Computed values

monoclinic S8Sn3Zr (C2/m) by SevenNet-l3i5+D3(BJ) (machine-learned potential) → volume per atom 22.2 A^3/atom
rhombohedral GeMg2O6Sn (R3) by MACE-MPA-0 (machine-learned potential) → volume per atom 10.7 A^3/atom
CrTiN2 (P4/mmm) by DFT-PBEsol → volume per atom 8.9 A^3/atom
hexagonal BaTl2 (P63/mmc) by DFT-PBEsol → volume per atom 32.9 A^3/atom
α-PbO2-type tin(IV) oxide (Pbcn) by SevenNet-0+D3(BJ) (machine-learned potential) → volume per atom 12.2 A^3/atom; vs experiment: SnO2 (P42/mnm): volume 11.92 Å³/atom (diffraction)
tetragonal CoFeNi2 (P4mm) by PET-OMat-S (machine-learned potential) → volume per atom 11.0 A^3/atom
monoclinic GeN8Si2Zr3 (Pm) by MACE-MPA-0 (machine-learned potential) → volume per atom 14.0 A^3/atom
triclinic Cl7FI3Sb (P1) by SevenNet-0+D3(BJ) (machine-learned potential) → volume per atom 31.7 A^3/atom
orthorhombic Mo2Si6W (C222) by DFT-PBE → volume per atom 13.6 A^3/atom
rhombohedral AlInO6Sc2 (R3) by DFT-PBE → volume per atom 11.4 A^3/atom
Ca6CoNiTi2O12 (R32) by DFT-PBEsol → volume per atom 11.7 A^3/atom
monoclinic ordered Sn0.25Si0.75 (C2/m) by DFT-PBEsol → volume per atom 23.1 A^3/atom
monoclinic disilver carbonate by DFT-r2SCAN → volume per atom 12.5 A^3/atom; vs experiment: volume 12.57 Å³/atom (diffraction)
CdMg4ZnSe6 (P3m1) by DFT (LDA) → volume per atom 25.0 A^3/atom
monoclinic ordered In0.5Ga0.5P (Cm) by PET-MAD-S 1.6 (machine-learned potential) → volume per atom 22.8 A^3/atom
rhombohedral Al4CoRu (R-3m) by DFT-PBEsol → volume per atom 15.5 A^3/atom
monoclinic Ag2LiNaO2 (C2/c) by DFT-PBE → volume per atom 14.8 A^3/atom
L10 NiPt (P4/mmm) by EAM (force field) → volume per atom 12.6 A^3/atom
orthorhombic SrTiO3 (strontium titanium oxide) (Amm2) by rigid-ion Morse (force field) (remark: doubtful) → volume per atom 12.1 A^3/atom; vs experiment: SrTiO3 (Pm-3m): volume 11.91 Å³/atom (diffraction)
MoSeTe (P-3m1) by rev-vdW-DF2 → volume per atom 22.9 A^3/atom
orthorhombic Au3Li (Fmmm) by DFT-PBE → volume per atom 17.0 A^3/atom; vs experiment: Au3Li (Pm-3m): volume 15.68 Å³/atom (diffraction)
monoclinic HfMoO8TiW (Pm) by DFT-PBEsol → volume per atom 11.3 A^3/atom
monoclinic Bi2Ge2SeTe4 (Cm) by DFT-PBE → volume per atom 33.7 A^3/atom
orthorhombic Ge4NbTi (F222) by DFT-PBEsol → volume per atom 15.7 A^3/atom
In3Al3Sb3PAs2 (Cm) by DFT-PBE → volume per atom 29.2 A^3/atom
NiAs-type chromium(II) telluride by DFT-PBEsol → volume per atom 20.9 A^3/atom; vs experiment: volume 21.31 Å³/atom (diffraction)
PdSn4 (Ccce) by PET-OMAD-S (machine-learned potential) → volume per atom 23.5 A^3/atom; vs experiment: volume 23.55 Å³/atom (diffraction)
rhombohedral HfHgO3 (R32) by DFT-PBE → volume per atom 15.3 A^3/atom
tetragonal AgAu (P4/mmm) by WC → volume per atom 16.9 A^3/atom
CaBaZr2O6 (P4/mmm) by rigid-ion Morse (force field) → volume per atom 14.4 A^3/atom
monoclinic AlGaIn4N6 (Cm) by DFT-PBE → volume per atom 14.3 A^3/atom
chalcopyrite zinc germanium diphosphide (I-42d) by DFT-PBE → volume per atom 20.5 A^3/atom; vs experiment: volume 20.05 Å³/atom (diffraction)